{"compound": "tetragonal Pd8Co", "space_group": "I4/mmm", "method": "DFT-PBEsol", "lattice parameter along the a axis [Å]": 8.167, "cell length c [Å]": 3.828, "density ρ [g/cc]": 11.84, "mean NN distance [Å]": 2.677, "mean interatomic distance between palladium and its 12 nearest neighbouring atoms [Å]": 2.721}
{"compound": "monoclinic ordered Be2Hf0.5Zr0.5", "space_group": "C2/m", "method": "PET-OMAD-S (machine-learned potential)", "average volume per atom [Å^3/atom]": 13.1}
{"compound": "(100)-oriented orthorhombic magnesium tin nitride surface", "system": "5.9-Å-thick slab", "method": "DFT-HSE06", "CBM depth below vacuum [eV]": 3.97}
{"compound": "trigonal AlGa3Se3S", "space_group": "P3m1", "method": "GW (G0W0 from PBE)", "calculated max. energy gap near E_F [eV]": 1.893, "calculated ε(lowest unoccupied) − ε(highest occupied) [eV]": 1.893}
{"compound": "(001)-oriented orthorhombic Cu2LiKCl4 surface", "space_group": "I222", "system": "16.0-Å-thick slab", "method": "HISS", "calculated minimum vertical band gap [eV]": 4.532}
{"compound": "tetragonal ZnCa4Ba", "space_group": "P4/mmm", "system": "neutral B_i center, relative to the pure elements, supercell of 24 atoms", "method": "DFT-PBEsol", "formation energy [eV]": 0.93}
{"compound": "hexagonal AgSrP", "space_group": "P63/mmc", "method": "DFT-r2SCAN", "lattice parameter along the a axis [Å]": 4.407, "cell length c [Å]": 8.316, "observed": "a = 4.409, c = 8.23 Å (diffraction)"}
{"compound": "Mg2Pt2ZnIn", "space_group": "P-4m2", "method": "SevenNet-l3i5 (machine-learned potential)", "bulk elastic modulus [GPa]": 81}
{"compound": "hexagonal SnGa5Ba5", "space_group": "P-6m2", "system": "Y_Ba center (14-fold site), site fraction 1/15", "method": "DFT (LDA)", "remark": "doubtful: it includes the strain energy of another functional's geometry", "substitution energy [eV]": 0.33}
{"compound": "tetragonal RuThSi3", "space_group": "I4mm", "system": "Ge_Si center (4-fold site), site fraction 1/15", "method": "DFT-r2SCAN", "electronic density of states near the Fermi level (within about 0.4 eV) [states/eV per atom]": 0.344}
{"compound": "(111)-oriented cubic In2Ti6N surface", "space_group": "Fm-3m", "system": "4.8-Å-thick slab", "method": "DFT-PBEsol", "γ_surf [J m⁻²]": 1.88}
{"compound": "monoclinic Ga2Cu2SeTe3", "space_group": "Cm", "method": "DFT-r2SCAN", "average volume per atom [Å^3/atom]": 26.0}
{"compound": "(110)-oriented monoclinic Ni2Zr3Si4 surface", "space_group": "C2/m", "system": "10.8-Å-thick slab", "method": "r2SCAN+rVV10", "electronic density of states near the Fermi level (within about 0.2 eV) [states/eV per atom]": 0.371}
{"compound": "(100)-oriented monoclinic ordered Si0.5Sn0.5 surface", "space_group": "C2", "system": "8.5 Å thick hydrogen-passivated film", "method": "DFT-PBEsol", "CBM depth below vacuum [eV]": 3.36}
{"compound": "monoclinic Pd3Ta", "space_group": "P21/m", "method": "WC", "electronic density of states near the Fermi level (within about 0.4 eV) [states/eV per atom]": 0.444}
{"compound": "tetragonal ordered Zr3In0.5Al0.5", "space_group": "P4/mmm", "system": "Pb_In center, site fraction 1/4", "method": "DFT-PBEsol", "substitution energy [eV]": 0.31}
{"compound": "SrBa2S3", "system": "thin (100)-oriented layer, ≈11-Å-thick layer, film plane {110} in the underlying cubic frame", "method": "DFT-PBEsol", "calculated minimum vertical band gap [eV]": 1.671}
{"compound": "monoclinic BiZnBaSb", "space_group": "C2/m", "system": "neutral V_Sb center, relative to the pure elements, supercell of 32 atoms", "method": "DFT-r2SCAN", "formation energy [eV]": 2.24}
{"compound": "Zr3Ni4Ge4", "space_group": "Immm", "method": "MACE-MPA-0 (machine-learned potential)", "bulk elastic modulus [GPa]": 159}
{"compound": "rhombohedral PdPt3Se8", "space_group": "R-3m", "system": "ultrathin sheet, layer number N = 1", "method": "r2SCAN+D3(BJ)", "calculated energy gap [eV]": 1.04}
{"compound": "cubic ordered MgSe0.75S0.25", "space_group": "P-43m", "method": "DFT-r2SCAN", "Debye temperature from elastic constants [K]": 283.8}
{"compound": "Ba4As2O", "space_group": "I4mm", "system": "(100) surface, 10.1 Å film", "method": "DFT-r2SCAN", "γ_surf [J m⁻²]": 0.48}
{"compound": "orthorhombic ordered Ga0.375Al0.625P", "space_group": "Amm2", "system": "Zn_Ga center (site 2 of 2), site fraction 1/6", "method": "r2SCAN+D3(BJ)-ATM+SOC", "substitution energy [eV]": 1.25}
{"compound": "MnFe4", "space_group": "Fmmm", "system": "(010) surface, 5.9 Å film", "method": "PBEsol+DMFT", "largest local d moment surviving at long times in the paramagnet [Bohr magnetons]": 2.818, "largest instantaneous d-shell magnetic moment [Bohr magnetons]": 3.209}
{"compound": "(010)-oriented monoclinic MoYN3 surface", "space_group": "P21/m", "system": "3.6-Å-thick slab", "method": "TASK", "calculated energy gap [eV]": 2.17}
{"compound": "Zn2Si2PAs3", "space_group": "C2", "method": "DFT-HSE06", "calculated max. energy gap near E_F [eV]": 1.790, "calculated ε(lowest unoccupied) − ε(highest occupied) [eV]": 1.790}
{"compound": "tetragonal ZnCa2NAs", "space_group": "P4/mmm", "system": "Sn_As center, site fraction 1/6", "method": "r2SCAN+SOC", "electronic density of states near the Fermi level (within about 0.4 eV) [states/eV per atom]": 0.120}
{"compound": "cubic CsB3H3", "space_group": "Fm-3m", "method": "DFT-r2SCAN", "lattice parameter along the a axis [Å]": 9.564, "observed": "a = 9.564 Å (crystal structure determination)"}
{"compound": "MgCuAs", "space_group": "P63mc", "method": "PET-OMat-S (machine-learned potential)", "remark": "without LO-TO splitting", "ω_max(Γ) [cm^-1]": 272}
{"compound": "monoclinic Ge5Si7", "space_group": "Pm", "system": "Sn_Si center (site 3 of 7), site fraction 1/14", "method": "DFT-HSE06", "calculated max. energy gap near E_F [eV]": 1.003, "calculated ε(lowest unoccupied) − ε(highest occupied) [eV]": 1.003}
{"compound": "trigonal ordered HfSe1.4Te0.6", "space_group": "P3m1", "method": "HISS", "electronic density of states near the Fermi level (within about 0.4 eV) [states/eV per atom]": 0.132}
{"compound": "ThCr2Si2-type Ru2BaAs2", "system": "neutral V_Ru center, relative to the pure elements, supercell of 25 atoms", "method": "PET-MAD-S 1.6 (machine-learned potential)", "formation energy [eV]": 1.05}